Within DFT-PBEsol, SrPtTe (space group I41md) (on the lattice of BaPtTe) is found to have a calculated bandgap of 0.00 eV. Within DFT-r2SCAN, magnesium telluride (MgTe) (space group F-43m) (+6.75% shear strain between [001] and [110]) is found to have a calculated bandgap of 2.84 eV. Measurements on unstrained MgTe (F-43m) find a band gap of 3.5 eV (quoted in the Experimental column of Table 1). ordered AlP0.5Sb0.5 (space group R3m) (+2.25% uniaxial strain along [0001], other dimensions held) was studied in optB88-vdW, where its calculated bandgap equals 0.39 eV. Ba3PtO4 (space group I4/mmm) (-1% biaxial strain in the (001) plane) was studied in BEEF-vdW, where its calculated bandgap equals 1.86 eV. AgMnInS3 (space group P1) was studied in DFT-r2SCAN, where its calculated bandgap equals 1.09 eV. ZrSi2C3 (space group Imm2) (+1.5% uniaxial strain along [010]) was studied in sX-LDA, where its calculated bandgap equals 0.70 eV. Within HSE06+D3, YSeI (space group Pmmn) (on the lattice of YSI) is found to have a calculated bandgap of 3.02 eV. SnGePb (space group P3m1) was studied in DFT-HSE06, where its calculated bandgap equals 0.00 eV.